First-principles data

## Nb4Mo3Pt [Pmmm, #47], under biaxial strain of +3% in the (001) plane
DFT (r2SCAN) results
volume: 17.2 Å³ per atom

## Ca2H3Br [P-3m1, #164]
DFT (r2SCAN) results
volume: 15.0 Å³ per atom

## NiAu5 [Cmmm, #65]
DFT-PBEsol results
volume: 16.0 Å³ per atom

## Ta8MnMo [P-1, #2], at a pressure of 2.5 GPa
MACE-MPA-0 (machine-learned potential) results
volume: 17.0 Å³ per atom

## ZrGaAl2 [I4/mmm, #139], at a pressure of 10 GPa
DFT-PBEsol results
volume: 15.9 Å³ per atom

## MoPt2-type VPt2 [Immm], +1% biaxial strain in the (001) plane
DFT-PBEsol results
volume: 14.3 Å³ per atom
experimental value: unstrained VPt2 (Immm): volume = 14.39 Å³/atom (diffraction)

## CsCuC2 [P42/mmc, #131], [110] axis strained uniaxially by +0.75%
DFT (r2SCAN) results
volume: 28.0 Å³ per atom

## LiAgPbF6 [P312, #149]
BEEF-vdW results
volume: 15.4 Å³ per atom

## Y2AgP2O [C2/m, #12]
r²SCAN+D3(BJ)-ATM results
volume: 18.4 Å³ per atom

## HgZnSn2P4 [I-4, #82]
DFT (r2SCAN) results
volume: 24.0 Å³ per atom

## Mg2Bi2S4IBr [Cm, #8]
MS-B86bl results
volume: 25.9 Å³ per atom

## CdZnAl2In2O8 [Cm, #8]
Hartree-Fock results
remark: doubtful: this method may have relaxed the cell to another structure than the given one
volume: 12.0 Å³ per atom

## Au4AgSn3 [Pmm2], -1% uniaxial strain along [001]
DFT (r2SCAN) results
volume: 22.2 Å³ per atom

## Ga4N2PAs [P-42m, #111]
DFT (r2SCAN) results
volume: 15.9 Å³ per atom

## PbBiVO5 [P-1]
PET-OMAD-S (machine-learned potential) results
volume: 15.6 Å³ per atom

## SrSn5 [P6/mmm, #191]
DFT (LDA) results
volume: 27.2 Å³ per atom